Calculated properties

GGA-PBEsol run on trigonal Te [P3121], +2.4% biaxial strain in the (0001) plane, other dimensions held (remark: doubtful: the gap is so narrow that the bands may be crossed or inverted) finished: computed E_g^dir = 0.065 eV; vs experiment: unstrained Te (P3121): band gap = 0.33 eV (0 K)
HSE06@PBE run on ordered MoS1.5Se0.5, 2D sheet, +1.5% uniaxial strain along a shortest lattice vector finished: computed E_g^dir = 2.071 eV
DFT-LDA run on MgZnO2 [R-3m], -1% uniaxial strain along [0001] finished: computed E_g^dir = 2.304 eV; vs experiment: MgZnO2 (alloy, P63mc): band gap = 4.5 eV (film)
HSE06@PBE run on In3GaSe4, sheet finished: computed E_g^dir = 2.130 eV
HSE06 hybrid DFT run on CdSnO3 (cadmium metastannate) [R3m] finished: computed E_g^dir = 1.028 eV; vs experiment: CdSnO3 (Pnma): optical gap = 3.0 eV (at an unstated temperature)
GGA-PBE run on hexagonal perovskite cesium magnesium trichloride finished: computed E_g^dir = 5.111 eV; vs experiment: band gap = 8.5 eV
DFT-LDA run on Cd2Zn8S8TeSe [Pm] finished: computed E_g^dir = 0.463 eV
B3LYP run on Hf2LuCsO6 [Amm2], at 1.5 GPa finished: computed E_g^dir = 6.389 eV
HSE06@PBE run on ordered MgSe0.75Te0.25 [P3m1] finished: computed E_g^dir = 2.466 eV
HSE06 hybrid DFT run on Al2CTe [R3m], +4.5% shear strain between [1-100] and [0001] finished: computed E_g^dir = 1.072 eV
r2SCAN meta-GGA run on ordered Mg0.75Zn0.25O [Pm-3m] finished: computed E_g^dir = 4.289 eV
revPBE run on ordered In0.5Al0.5P0.5As0.5 [Pmm2] finished: computed E_g^dir = 0.970 eV
GLLB-SC run on layered LiCoO2 [R-3m] finished: computed E_g^dir = 2.594 eV
HSE06@PBE run on SrHfSe3 [P4mm] finished: computed E_g^dir = 1.892 eV
HSE06 hybrid DFT run on layered alpha-lithium aluminum oxide, -2.4% biaxial strain in the (0001) plane finished: computed E_g^dir = 8.911 eV
GW (G₀W₀@PBE) run on rock-salt CsCl [Fm-3m] finished: computed E_g^dir = 7.565 eV; vs experiment: CsCl (Pm-3m): band gap = 8.2 eV